Calculated properties

revPBE+D3 predicts that monoclinic ordered BeCd$_{0.5}$Zn$_{0.5}$Te$_{2}$ (space group No. 8) has a V/N of 26 A^3/atom.
LDA predicts that Sb2SeTe2 (space group R3m) has a V/N of 29 A^3/atom. Experiment gives Sb2SeTe2 (R-3m) a volume of 30.32 Å³/atom (302 K, diffraction).
MACE-MPA-0 (machine-learned potential) gives TiSiC2 (space group P63mc) a V/N of 12 A^3/atom.
PBE predicts that α-cristobalite SiO2 (space group P41212) has a V/N of 15 A^3/atom. In experiments on SiO2 (P41212), the volume is 14.27 Å³/atom (296 K, diffraction).
PBE predicts that zinc-blende aluminium phosphide has a V/N of 21 A^3/atom.
PBE gives face-centered cubic ruthenium metal a V/N of 14 A^3/atom. In the lab, Ru (P63/mmc) shows a volume of 13.57 Å³/atom (diffraction).
r2SCAN predicts that orthorhombic Si$_{3}$C (space group No. 44) has a V/N of 15 A^3/atom.
r2SCAN gives monoclinic ordered Hf$_{0.125}$Zr$_{0.125}$Ti$_{0.75}$N (space group No. 10) a V/N of 10 A^3/atom.
GFN1-xTB (tight binding) gives wurtzite AlAs (space group P63mc) a V/N of 22 A^3/atom. When AlAs (F-43m) is measured, the volume is 22.67 Å³/atom (diffraction).
PBEsol predicts that tetragonal BaSrRuO$_{4}$ (space group No. 107) has a V/N of 14 A^3/atom.
PBEsol gives monoclinic Hf$_{2}$Zr$_{2}$Nb$_{2}$C$_{3}$N$_{3}$ (space group No. 6) a V/N of 12 A^3/atom.
PBE gives tetragonal ordered LiZnAs$_{0.5}$P$_{0.5}$ (space group No. 115) a V/N of 17 A^3/atom.
PBEsol gives trigonal Li$_{3}$LaBi$_{2}$ (space group No. 164) a V/N of 24 A^3/atom. In experiments on Li3LaBi2 (P-3m1), the volume is 24.06 Å³/atom (200 K, diffraction).
PBEsol gives monoclinic HfWO$_{5}$ (space group No. 6) a V/N of 14 A^3/atom.
PBE predicts that Hf3Si3N8 (space group Imm2) has a V/N of 11 A^3/atom.
rVV10 predicts that α-stannous oxide has a V/N of 19 A^3/atom. In experiments on it, the volume is 18.13 Å³/atom (296 K, diffraction).
PET-MAD-S 1.6 (machine-learned potential) gives rhombohedral HfSiC$_{2}$ (space group No. 160) a V/N of 13 A^3/atom.
r2SCAN predicts that zinc-blende gallium(III) phosphide has a V/N of 20 A^3/atom. Measurements on GaP (F-43m) find a volume of 20.24 Å³/atom (diffraction).
PET-OMat-S (machine-learned potential) predicts that ε-dititanium nitride has a V/N of 12 A^3/atom. As measured, Ti2N (P42/mnm) has a volume of 12.37 Å³/atom (diffraction).
PBEsol gives NiCoB2 (space group P21/m) a V/N of 8 A^3/atom.
EAM (force field) gives W5Au3 (space group Im-3m) a V/N of 17 A^3/atom.
PBE predicts that triclinic ordered Sn$_{0.25}$Si$_{0.25}$Ge$_{0.5}$O$_{2}$ (space group No. 2) has a V/N of 10 A^3/atom.
PET-MAD-S 1.6 (machine-learned potential) gives Zr2AlC MAX phase (space group P63/mmc) a V/N of 17 A^3/atom.
PBEsol gives beta1-NiZn a V/N of 11 A^3/atom. Experiment gives it a volume of 12.19 Å³/atom (diffraction).